First-principles data

Calculations on a neutral missing selenium atom (v_Se) in a sheet of tin diselenide (supercell of 36 atoms, under selenium-rich conditions) with PBE yield an E_f of 1.10 eV. With PBE, we obtain for silicon-site gallium (Ga_Si) (site 5 of 5) in tetragonal ordered Sn0.0625Ge0.0625Si0.875 (P-42m, No. 111) (sublattice concentration 1/28) a substitutional energy of 0.35 eV. With PBEsol, we obtain for rhombohedral yttrium orthoaluminate (R32, No. 155) a cell volume per atom of 11.3 Å³/atom. As measured, YAlO3 (P63/mmc) has a volume of 12.34 Å³/atom (diffraction). With B3LYP, we obtain for germanium-site bismuth (Bi_Ge) (site 2 of 2) in tetragonal HfZrGe2O8 (I-4, No. 82) (sublattice concentration 1/4) a computed largest spacing between adjacent energy levels near the Fermi level of 2.509 eV, a computed energy of the lowest unoccupied state relative to the highest occupied state of 1.278 eV, a total spin magnetic moment of the cell of 1 μB and a maximum spin magnetic moment on a single atom of 0.170 μB. With WC, we obtain for a (0001) film of Lu2O3 (about 12 Å thick) an electron affinity χ of 2.83 eV. With PBE+D3(BJ), we obtain for a nanosheet of monoclinic SbNbSe4 (P2/m, No. 10) (N = 3 layers) a ⟨dNN⟩ of 2.608 angstrom, an out-of-plane distance between the outermost atoms of 14.91 angstrom and an average layer-to-layer distance of 5.847 angstrom. With r²SCAN, we obtain for titanium-site tungsten (W_Ti) (site 2 of 3) in orthorhombic TaTi3Si4 (Pmmm, No. 47) (sublattice concentration 1/12) a density of states within about 0.4 eV of the Fermi energy of 0.525 states/eV per atom. Calculations on a sheet of TiBr3 (R-3) (1 layer) with r²SCAN+rVV10 yield a maximum spin magnetic moment on a single atom of 0.892 μB. With PET-MAD-S 1.6 (machine-learned potential), we obtain for a monoclinic GST(010) slab (Cm, No. 8) (12.0 Å thick layer) an E_surf of 0.09 J m⁻². With PBE, we obtain for a rock-salt nickel oxide(001) slab (6.3 Å thick layer) (remark: not the ground state; doubtful) a ⟨dNN⟩ of 2.075 angstrom and a min. internuclear distance of 2.043 angstrom. Calculations on monoclinic Li2Mo6P3Cl3 (Pm, No. 6) with HSE06@PBE yield a computed lowest direct band-gap energy E_dir of 0.301 eV. With PBE, we obtain for monoclinic TaTiAl8 (P2/m, No. 10) a cell volume per atom of 16.8 Å³/atom. With PBEsol, we obtain for Li3Mg3Hg2 (P-6m2) (remark: doubtful) a density of states within about 0.4 eV of the Fermi energy of 0.341 states/eV per atom. With MACE-MPA-0 (machine-learned potential), we obtain for a neutral Ge-on-Mg antisite (site 1 of 2) in Mg2SnGeO6 (R3) (40-atom cell, from the pure elements) an E_f of 4.07 eV. Calculations on monoclinic Pb4S2SeTe (C2/m, No. 12) with PBE (remark: doubtful) yield an effective mass of electrons of 0.14 m_e. Calculations on neutral rubidium on the barium site (Rb_Ba) (site 1 of 2) in hexagonal ordered Rb0.5K0.5Ba3 (P-6m2, No. 187) (24-atom host supercell) with PBEsol yield a density of states within about 0.4 eV of the Fermi energy of 1.557 states/eV per atom. Calculations on Na2O (Fm-3m) with PBE yield a cell volume per atom of 14.6 Å³/atom. When it is measured, the volume is 14.25 Å³/atom (diffraction). With PBEsol, we obtain for monoclinic In2GaAlSb4 (Pm, No. 6) a computed band gap of 0.00 eV. With r²SCAN, we obtain for cubic Mn6AlGaC2 (Fm-3m, No. 225) a total magnetic moment per atom of 1.92 μB per atom. Calculations on monoclinic TiIrSi2 (P2_1/m, No. 11) with WC yield a density of states within about 0.4 eV of the Fermi energy of 0.550 states/eV per atom. With PBE, we obtain for a sheet of HfZrTiSe6 a computed energy of the lowest unoccupied state relative to the highest occupied state of 0.000 eV. Calculations on LuYIr6B2C2 (P-6m2) with revPBE yield a density of states within about 0.4 eV of the Fermi energy of 0.377 states/eV per atom. With LDA, we obtain for aluminum-site cadmium (Cd_Al) (next to 9 Al and 3 Mo) in triclinic MoAl5 (P-1, No. 2) (sublattice concentration 1/30) (remark: doubtful: it includes the strain energy of another functional's geometry) a substitutional energy of 0.78 eV. With HSE06@PBE, we obtain for a neutral missing molybdenum atom (v_Mo) (next to 2 S, 2 Se and 2 Te) in a sheet of Mo3SSe3Te2 (27-atom host supercell) (remark: doubtful: the step to a band edge, which was taken from another method's bands, may not hold here) a computed energy of the lowest unoccupied state relative to the highest occupied state of 0.561 eV. With SevenNet-0+D3(BJ) (machine-learned potential), we obtain for MgCd2Cl6 (P-31m) a bulk elastic modulus of 19 GPa. Calculations on the (110) surface of fluorite-type SrCl2 (Fm-3m) (22.0 Å film) with SCAN yield a computed lowest direct band-gap energy E_dir of 5.326 eV. In experiments on bulk SrCl2 (Fm-3m), the band gap is 7.5 eV. Calculations on a nanosheet of ordered Zr0.5Ti0.5Se2 with PBE (remark: doubtful: the average over energy may be far from the value at the Fermi level itself, and can even change the other way) yield a density of states within about 0.4 eV of the Fermi energy of 0.192 states/eV per atom. Calculations on orthorhombic IrNiGeSi (Pmc2_1, No. 26) with PBEsol yield an a-axis length of 3.423 angstrom, a cell length b of 5.919 angstrom, a cell parameter along the c axis of 5.388 angstrom, a D_calc of 10.70 g/cm3, a ⟨dNN⟩ of 2.359 angstrom and a min. internuclear distance of 2.321 angstrom. With PBE+D3(BJ), we obtain for the (0001) surface of alpha-quartz SiO2 (P3221) (5.4 Å film) (remark: doubtful: it includes the strain energy of another functional's geometry) an E_surf of 2.33 J m⁻². In the lab, SiO2 (quartz, P3121) shows a mean surface energy of 0.78 J/m² (powder). Calculations on rhombohedral SnSb2S2Te2 (R3m, No. 160) with HSE06 (remark: doubtful: the k-points may have missed a band edge, or a crossing of bands) yield a computed lowest direct band-gap energy E_dir of 0.172 eV. With PBE+D3(BJ), we obtain for a nanosheet of monoclinic ordered In0.5Ga0.5Se (Cm, No. 8) (N = 2 layers) an ionization energy of 5.53 eV. Calculations on monoclinic Mo4S5TeSe2 (Pm, No. 6) with PBE+D3(BJ) yield a mean bond length at the Se site for 3-fold coordination of 2.526 angstrom and a mean bond length at the Te site for 3-fold coordination of 2.696 angstrom.